Calculated properties

With DFT-r2SCAN, we obtain for hexagonal lithium iodate a mean atomic volume of 13 Å³ per atom. Experiment gives LiIO3 (P63) a volume of 13.44 Å³/atom (diffraction).
Calculations on Sr<sub>2</sub>Au<sub>6</sub>Cd<sub>11</sub> (R-3m) with DFT-r2SCAN yield a mean atomic volume of 22 Å³ per atom.
With DFT-r2SCAN, we obtain for KPtSb (P63/mmc) a mean atomic volume of 30 Å³ per atom.
With r2SCAN+U, we obtain for Sr2PbO4-type manganese orthogermanate a mean atomic volume of 10 Å³ per atom.
Calculations on ordered Ta<sub>3</sub>Sn<sub>0.5</sub>Si<sub>0.5</sub> (Pm-3) with DFT-r2SCAN yield a mean atomic volume of 18 Å³ per atom.
With DFT-r2SCAN, we obtain for CsYZnTe<sub>2</sub>S (Cmcm) a mean atomic volume of 33 Å³ per atom.
With DFT-PBE, we obtain for Na4(N3)I3 (P-3m1) a mean atomic volume of 34 Å³ per atom.
Calculations on AgF<sub>4</sub> (R-3) with DFT-PBE yield a mean atomic volume of 16 Å³ per atom.
With r2SCAN+rVV10, we obtain for BaMgSnS<sub>4</sub> (I-4) a mean atomic volume of 28 Å³ per atom.
Calculations on YNi<sub>2</sub>BP<sub>2</sub> (I4/mmm) with DFT-r2SCAN yield a mean atomic volume of 14 Å³ per atom.
With DFT-r2SCAN, we obtain for RhPdBi<sub>4</sub> (Cm) a mean atomic volume of 26 Å³ per atom.
With r2SCAN+U, we obtain for cobalt pyrovanadate (C2/m) a mean atomic volume of 12 Å³ per atom. Measurements on Co2V2O7 (P21/c) find a volume of 11.71 Å³/atom (diffraction).
With DFT-PBEsol, we obtain for Sc3Ni4Si4 (Immm) a mean atomic volume of 14 Å³ per atom.
Calculations on VCrGeC (P6<sub>3</sub>mc) (NM calculation) with DFT-r2SCAN yield a mean atomic volume of 11 Å³ per atom.
With r2SCAN+rVV10, we obtain for potassium stannate trihydrate (R32) a mean atomic volume of 11 Å³ per atom. In experiments on K2Sn(OH)6 (R-3), the volume is 10.55 Å³/atom (diffraction).
Calculations on ZrNi<sub>3</sub>H<sub>4</sub> (P6<sub>3</sub>mc) with DFT-r2SCAN yield a mean atomic volume of 8 Å³ per atom.
Calculations on CuInS2 (Pna21) with DFT-PBE yield a mean atomic volume of 22 Å³ per atom. Experiment gives CuInS2 (I-42d) a volume of 21.22 Å³/atom (diffraction).
With r2SCAN+U, we obtain for LiMn<sub>3</sub>O<sub>4</sub> (I-42m) a mean atomic volume of 11 Å³ per atom.
With DFT-PBE, we obtain for CrRu2Ir5 (Cmmm) a mean atomic volume of 14 Å³ per atom.
Calculations on GaVO4 (C2/m) with DFT-r2SCAN yield a mean atomic volume of 11 Å³ per atom.
Calculations on CrTh(PO<sub>4</sub>)<sub>2</sub> (P-1) with r2SCAN+U yield a mean atomic volume of 12 Å³ per atom.
With DFT-r2SCAN, we obtain for Cs2HgTa2O7 (Imm2) a mean atomic volume of 16 Å³ per atom.
Calculations on Zr<sub>2</sub>Al (I4/mmm) with DFT-PBEsol yield a mean atomic volume of 20 Å³ per atom.
With DFT-r2SCAN, we obtain for MnSnN<sub>2</sub> (Pna2<sub>1</sub>) a mean atomic volume of 14 Å³ per atom.